Calculated properties

Calculations on a palladium-for-copper substitution (Pd_Cu) in rhombohedral Sc₄Rh₂AuCu [#166] (site fraction 1/4) with r2SCAN yield a density of states within about 0.4 eV of the Fermi level of 0.573 states/eV per atom.
Calculations on the hexagonal Hf₄SbAsP₂(112̄0) surface [#187] (7.4 Å slab) with PET-OMAD-S (machine-learned potential) yield a surface energy of 1.72 J/m².
With BEEF-vdW, we obtain for a neutral chromium-on-phosphorus antisite (Cr_P) (9-fold site) in hexagonal UCr₆P₄ [#187] (33 atoms per supercell) a density of states within about 0.4 eV of the Fermi level of 1.185 states/eV per atom.
With AM05, we obtain for rhombohedral YScSb₂ [#166] a density of states within about 0.4 eV of the Fermi level of 0.194 states/eV per atom.
With PBEsol, we obtain for the orthorhombic Fe₃Al₂B₂(100) surface [#65] (5.8 Å slab) a density of states within about 0.2 eV of the Fermi level of 0.659 states/eV per atom, a spin polarisation near the Fermi level of -19.61 % and a largest spin moment on one atom of 2.684 μB.
Calculations on monoclinic NbMo₅CN₅ [#6] with r2SCAN+SOC (remark: doubtful: it includes the strain energy of another functional's geometry) yield an energy of formation of -0.55 eV per atom.
With PBEsol, we obtain for the monoclinic Rb₂SnZn₂Te₄(010) surface [#12] (4.4 Å slab) an ionization potential of 4.28 eV.
Calculations on the trigonal In₂Ga₂P₃As(112̄0) surface [#156] (8.0 Å slab) with r2SCAN yield a surface energy of 0.55 J/m².
Calculations on a (101̄0) thin film of MoVC₂ (thickness ~10 Å, B replacing the outermost C atoms) with HSE06 yield a calculated band gap of 0.00 eV.
Calculations on monoclinic Bi₃InSb₂Te₉ [#8] with rVV10 yield a volume of 34.9 Å³ per atom.
Calculations on orthorhombic RuGa₂ [#70] with HSE06 yield a calculated band gap of 0.59 eV. Measurements on it find an optical gap of 0.85 eV (300 K, direct).
Calculations on a titanium-for-yttrium substitution (Ti_Y) in AlB2-type yttrium diboride (site fraction 1/8) with PBEsol yield a reflectance at 589 nm of 36.14 %, a refractive index at 589 nm of 2.857, an extinction coefficient at 589 nm of 1.738, a refractive index at 193 nm of 2.254 and an extinction coefficient at 193 nm of 1.743.
With PBEsol, we obtain for tetragonal Sc₂Rh₄ZnAgB [#107] an energy of formation of -0.66 eV per atom.
Calculations on trigonal RhMn₃Se₈ [#164] with r2SCAN+rVV10 yield an elastic constant C13 of 29.41 GPa, an elastic constant C33 of 41.79 GPa, an elastic constant C44 of 14.38 GPa, a largest spin moment on one atom of 3.350 μB and a Poisson's ratio (Hill average) of 0.313.
Calculations on CoPt [I41/amd] with HSE06 (remark: doubtful: the run may have ended in a false, metastable or unconverged electronic or spin state) yield a net moment of 1.27 μB per atom. As measured, CoPt (CuAu type, P4/mmm) has a saturation moment per atom of 1 μB (0 K, ordered state).
With PBEsol, we obtain for the (110) surface of CaLa5 [P4/mmm] (10.3 Å film) a density of states within about 0.2 eV of the Fermi level of 1.900 states/eV per atom.
Calculations on a mercury-for-aluminum substitution (Hg_Al) in tetragonal Pt₂PdAl [#127] (site fraction 1/8) with MS-PBEl (remark: doubtful: it includes the strain energy of another functional's geometry) yield a substitution energy of 3.21 eV.
Calculations on a carbon-for-sulfur substitution (C_S) (site 3 of 6) in HP2-silicon disulfide (site fraction 1/24) with r2SCAN yield a calculated widest gap near the Fermi level of 2.153 eV and a calculated gap between filled and empty levels of 2.153 eV.
Calculations on a neutral oxygen-site vacancy (V_O) in 2H-silver nickelate [#194] (32 atoms per supercell) with r2SCAN yield a net spin moment of the cell of 8 μB.
Calculations on the orthorhombic NbCuSn(010) surface [#62] (7.8 Å slab) with PBEsol yield a surface energy of 1.84 J/m².
Calculations on Mg3CuZn2CdSi2 [Amm2] with SG4 yield a volume of 16.9 Å³ per atom.
Calculations on Y2CoAg [P4/mmm] with MACE-MPA-0 (machine-learned potential) yield an energy of formation of -0.24 eV per atom.
With PBEsol, we obtain for trigonal Mo₂PtC [#164] a density of states within about 0.4 eV of the Fermi level of 0.698 states/eV per atom.
Calculations on Si substituting for Al in Ca2AlO4 [I4/mmm] (1 in 5) with r2SCAN (remark: doubtful) yield a substitution energy of -1.92 eV.
Calculations on the monoclinic Li₂CaBr₄(110) surface [#12] (4.0 Å slab) with PBEsol yield an ionization potential of 6.91 eV.
Calculations on the monoclinic CuHgInTe₃(010) surface [#8] (4.4 Å slab) with r2SCAN yield a mean distance to the nearest neighbour of 2.605 Å, a distance between the film's outermost nuclei of 2.964 Å and a shortest distance between two atoms of 2.514 Å.
Calculations on tetragonal Ir₃Si [#140] with SCAN+rVV10 yield a density of states within about 0.4 eV of the Fermi level of 0.482 states/eV per atom.
Calculations on ZrFe6Ge6 [P6/mmm] with r2SCAN (remark: not the ground state; doubtful) yield a volume of 14.0 Å³ per atom. In experiments on it, the volume is 13.59 Å³/atom (diffraction).
With PBEsol, we obtain for cubic strontium ferrate(IV) a density of states within about 0.4 eV of the Fermi level of 0.239 states/eV per atom, a spin polarisation near the Fermi level of -33.96 % and a largest spin moment on one atom of 2.674 μB. Measurements on it find an ordered moment of 2.7 μB (cubic perovskite, for Fe, 77 K, stoichiometric, helical order).
With BEEF-vdW, we obtain for the monoclinic CrRu₂(001) surface [#12] (12.0 Å slab) (remark: doubtful: it includes the strain energy of another functional's geometry) a surface energy of 2.99 J/m².
Calculations on tetragonal UAsS [#129] with LDA yield a net moment of 0.71 μB per atom. In experiments on it, the saturation moment per atom is 0.39 μB (4.2 K, spontaneous moment from easy-axis magnetisation).
With PBEsol, we obtain for the tetragonal TaTi₂O₆(001) surface [#136] (17.9 Å slab) a largest spin moment on one atom of 0.000 μB.